- WPCl, 2D sheet: DFT (PBEsol) calculated E$_g$ 0.85 eV
- WMoS2Te2 (P-6m2): PBE+D3(BJ) (remark: doubtful) single-crystal elastic constant C44 28.24 GPa, Hill-averaged Poisson ratio 0.229
- Heusler Rh$_2$CuSn (Fm-3m, No. 225), biaxial ε$_∥$ = +2.4%, (001) plane: DFT (PBE) volume per atom 15.3 A^3/atom [expt.: unstrained Rh2CuSn (Fm-3m): volume 14.51 Å³/atom (diffraction)]
- Al2Cu (I4/mmm), at 9 GPa: SevenNet-l3i5 (machine-learned potential) volume per atom 13.4 A^3/atom [expt.: Al2Cu (I4/mcm) at ambient pressure: volume 14.96 Å³/atom (diffraction)]